MoNbN2 (space group P-3m1), under 10 GPa pressure; GGA-PBEsol; volume per atom 9.9 Å3/atom
orthorhombic tridymite (silicon dioxide) (space group C222_1), +1.5% axial strain in the [010] direction; revPBE+D3(BJ); volume per atom 13.2 Å3/atom; vs experiment: unstrained SiO2 (C2221): volume 15.08 Å³/atom (diffraction)
HgPb3S4 (space group R-3m); PET-MAD-S 1.6 (machine-learned potential); volume per atom 25.3 Å3/atom
Ti3GeO8 (space group Cm), -1.5% (100) biaxial strain; rigid-ion Morse (force field); volume per atom 11.0 Å3/atom